Computed values

Ag2Co2Te5Se in Pmmn, (021) surface | r²SCAN | work function: 4.99 eV
ThIn₂N₂ in P3m1 | HSE | computed least direct gap: 0.57 eV | computed band gap with spin-orbit coupling: 0.36 eV
corundum-type Ta₂Mg₄O₉ | r2SCAN+rVV10 | density: 6.27 g/cm³ | energy above competing phases: -24 meV/atom | cohesive energy: 6.43 eV/atom
Al₂HgS₄ in Pc | r2SCAN+rVV10 | shear modulus: 23 GPa | Young's modulus: 59 GPa
WHgO₄ in Pca2₁ | HSE | computed band gap: 3.69 eV
Mn3V3O8 in P2/c | r²SCAN | volume: 10.9 Å³ per atom
Zn₃Si₈N₁₀ in P2₁/m | HSE | computed least direct gap: 2.00 eV
TcTi₁₁Pb₁₂O₃₆ in P4mm | r²SCAN | shear modulus: 47 GPa | Young's modulus: 118 GPa
full-Heusler GaTaRu₂ | r2SCANh | computed least direct gap: 0.69 eV | density: 13.03 g/cm³ | energy above competing phases: -199 meV/atom
CuPdMg₂ in Fm3̄m | r²SCAN | shear modulus: 36 GPa | Young's modulus: 95 GPa
Ta3Au2C2 in P63/mmc | r²SCAN | net moment: 0.00 μB per atom
BiZn2Sb3O12 in Cmm2 | r²SCAN (remark: no self-trapped carrier was found) | electron self-trapping energy: 0.00 eV
CdPt₂Ti in I4/mmm, (112) face | RPBE (remark: on (112), next to Pt and Ti) | energy of H2's fragments side by side in RPBE: 0.03 eV
MnRe₇B₁₆ in P6̄m2, (112̄0) face | r²SCAN | surface energy: 3.75 J/m²
PdPS in Pbcn | r2SCAN+rVV10 | net moment: 0.00 μB per atom
MgCaTe₂ in I4̄2d | HSE06+D3 | volume: 31.6 Å³ per atom
Zr₃LuN₄ in Pm3̄m | DFT-LDA | bulk modulus: 266 GPa
YHfN2 in I41/amd | r²SCAN | surface energy of the lowest termination of the easiest face: 1.32 J/m² | work function of the lowest termination of the easiest face: 1.81 eV
NbBaF₇ in Pa3̄, ion: F, by: vacancy, directions: 3 | a learned potential (on structures that it relaxed and DFT didn't) | migration barrier for F by vacancies in all three directions, by a learned potential: 0.94 eV
WO2 in Pbcn, (001) surface | r2SCAN+U | surface energy: 1.43 J/m²
V₄FeMn₁₅N₂₀ in P4/m, (001) face | r²SCAN | adsorption energy of NH3 by the try's functional: -0.58 eV
Cu₇Mg₆ in R3̄m | r²SCAN | energy of formation: -0.10 eV per atom
Hf₂O₃Te in Pcca | r2SCAN+rVV10 | shear modulus: 52 GPa | Young's modulus: 128 GPa
GaZr₄Si₇ in Imm2, (101) face | the study of adsorption in HSE06 (starting from r2SCAN's structures) | adsorption energy of N by HSE06: -1.17 eV
Zr4C3N in R-3m, (01-18) surface | r²SCAN (remark: on (01−18), O next to Zr, H to C) | energy of H2O's fragments side by side in r2SCAN: -1.43 eV
CoZrO4 in P2/c | r²SCAN | volume: 10.0 Å³ per atom
Fe₁₁YSi in Imm2 | r²SCAN | net moment: 2.12 μB per atom
Ta15C16 in Im-3m | r²SCAN | volume: 11.4 Å³ per atom
Mg2CdZn2S5 in P21 | a search for surface states (r2SCAN) (remark: may differ on a face or cut of like energy) | computed reach of empty surface states into the gap: 0.00 eV | computed reach of filled surface states into the gap: 0.01 eV | computed part of the gap that surface states fill: 0.01 eV
Na2S·5H2O in Cmcm | r²SCAN | volume: 9.6 Å³ per atom [experimental value: volume = 9.79 Å³/atom (diffraction)]
Nb₃Ba₅O₁₃ in P3̄ | r²SCAN | density: 4.93 g/cm³ | cohesive energy: 6.22 eV/atom
PbYO in P4/nmm, (102) surface | r²SCAN | adsorption energy of whole H2 in r2SCAN: -0.12 eV